## GaAlO3 (R32), at 5 GPa
GW (G0W0@PBE) results
calculated electronic band gap: 6.20 eV
observed: GaAlO3 (alloy, R-3c): band gap = 6.45 eV (film, XPS energy-loss onset)

## BeZn₃O₄ (I4̄2m)
PBEsol results
calculated electronic band gap: 1.55 eV